SOGGA gives FeIr6Al (space group P4/mmm, No. 123) (spins up-up-down) a magnetic moment per atom of 0.10 μB/atom.
DFT-LDA predicts that In3NAsSb (space group Cm, No. 8) has an electronic density of states near the Fermi level (within about 0.4 eV) of 0.202 states/eV per atom.
DFT-LDA gives Sn2HfGe3Se12 (space group P1, No. 1) a theoretical Eg of 1.18 eV.
MACE-MPA-0 (machine-learned potential) gives BaLu2O4 (space group Fd-3m, No. 227) a longitudinal wave velocity of the polycrystalline aggregate of 4.383 km/s, a S-wave velocity of the polycrystalline material of 2.061 km/s and a ΘD (elastic) of 269.6 K.
r²SCAN predicts that Mg3Cd2HgTe6 (space group Cm, No. 8) (+1.5% uniaxial strain along [100]) has a directionally averaged hole effective mass (harmonic mean) of 0.350 m_e, a strain energy Es of 0.899 meV/atom and a σ (uniaxial, tension positive) of 0.579 GPa.
GGA-PBEsol predicts that Ca2AgAuAs2 (space group P-6m2, No. 187) has an electronic density of states near the Fermi level (within about 0.4 eV) of 0.143 states/eV per atom.
PET-MAD-S 1.6 (machine-learned potential) predicts that TiPt8 (space group I4/mmm, No. 139) (-3% uniaxial strain along [110]) has a mean atomic volume of 15.1 Å3/atom. Experimentally, unstrained TiPt8 (I4/mmm) has a volume of 14.96 Å³/atom (diffraction).
SevenNet-l3i5 (machine-learned potential) predicts that BaVCoP2 (space group I-4m2, No. 119) (at 6 GPa) has a mean atomic volume of 18.1 Å3/atom.
r²SCAN gives Ruddlesden-Popper distrontium stannate (space group I4/mmm, No. 139) (-1% uniaxial strain along [110]) a strain energy Es of 0.857 meV/atom and a σ (uniaxial, tension positive) of -1.673 GPa.
r²SCAN predicts that Mg4TiSnO8 (space group P-1) (-1.5% biaxial strain in the (001) plane, other dimensions held) has a conduction-band effective mass of 1.25 m_e.
GGA-PBEsol predicts that Na2SiMoN4 (space group I-4, No. 82) has a heat of formation of -0.69 eV per atom.
GGA-PBEsol gives Cu2InAlO4 (space group P2/m, No. 10) (+1% biaxial strain in the (100) plane) a conduction-band effective mass of 0.55 m_e.
GAM predicts that MgBe3SeTe3 (space group Amm2, No. 38) has a theoretical direct gap Eg,dir of 1.543 eV.
optPBE-vdW predicts that RhCu (space group I4_1/amd, No. 141) has a frequency of the lowest Γ-point optical mode (negative values denote imaginary frequencies) of 148.8 cm-1.
HSE06+D3(BJ) predicts that C4H6N6S3 (space group C2/c, No. 15) (remark: doubtful: it includes the strain energy of another functional's geometry) has a heat of formation of 0.02 eV per atom.
EV93 predicts that Mn2FePd6 (space group Fmmm, No. 69) (+4.5% shear strain between [100] and [010]) (remark: not the ground state) has a theoretical Eg of 0.00 eV.